CaInN, (100) film, about 11 Å thick (on the ordered crystal's own axes), with Hg for the outermost In
functional: HSE06
work function: 3.58 eV

CTiV(1 1 0) (I41md), 8.5 Å film
functional: HSE06
work function: 4.17 eV

Cu2RuY4Zn(11-20) (R-3m), 9.7 Å film
functional: PBEsol
work function: 3.24 eV

Ga3Ir2Pd(1 0 1) (P4/mmm), 14.0 Å film
functional: r²SCAN+SOC
work function: 4.35 eV

O4TiV(0 1 0) (Imm2), 5.6 Å film
functional: PBEsol
work function: 4.68 eV

Se8SnV2Zr (C2), sheet, 1 layer
functional: r2SCAN
work function: 5.87 eV

BiCaMg(1 0 0) (I4/mmm), 6.8 Å film
functional: LDA
work function: 3.29 eV

MgNiSi(1 0 0) (P4/nmm), 9.6 Å film
functional: r²SCAN+rVV10
work function: 4.38 eV

WPd3 (Pmmn), (100) surface, 4.5 Å film
functional: HSE06
work function: 5.03 eV

Fe6Ni2PdPt(1 1 0) (P4mm), 3.7 Å film
functional: HSE06
work function: 4.48 eV

IrSi (P21/c), (100) surface, 8.4 Å film
functional: optPBE-vdW
work function: 5.13 eV
experimental value: IrSi (Pnma): work function 5.08 eV (photoemission in UHV)

HfCo4Ge6 (I-42m), (001) surface, 12.8 Å film
functional: HSE06
work function: 5.10 eV

IrPtW2(1 1 0) (P4/mmm), 7.7 Å film
functional: HSE06
work function: 4.71 eV

As2Hf6V(10-10) (P-62m), 19.1 Å film
functional: r²SCAN+SOC
work function: 3.68 eV

CGe3Si4(1 0 0) (I-42m), 5.2 Å film
functional: r²SCAN+SOC
work function: 4.58 eV

beta-zirconium monosilicide(1 0 0), 5.6 Å film
functional: HISS
work function: 3.93 eV

GeRh5Sc6(0 0 1) (Immm), 20.5 Å film
functional: HSE06
work function: 3.76 eV

orthorhombic ruthenium diboride(1 1 0), 9.7 Å film
functional: PBEsol
work function: 5.36 eV

CaCoSb2(1 0 0) (P4/nmm), 8.5 Å film
functional: r²SCAN+rVV10
work function: 4.08 eV

Ag5Cu3(11-20) (R3m), 5.6 Å film
functional: PBEsol
remark: doubtful: the k-mesh, or the interpolation on it, may be too coarse
work function: 4.34 eV

Sb4Se3Te3 (Immm), (010) surface, 12.1 Å film
functional: TM
work function: 4.19 eV

Au3Pt(1 1 0) (Pmmm), 9.3 Å film
functional: TM
work function: 5.37 eV

P2Pd7Sn(1 1 0) (Fmmm), 4.0 Å film
functional: HSE06
work function: 4.62 eV

Cu2NiSn4(10-11) (R-3m), 10.8 Å film
functional: r²SCAN+rVV10
work function: 4.47 eV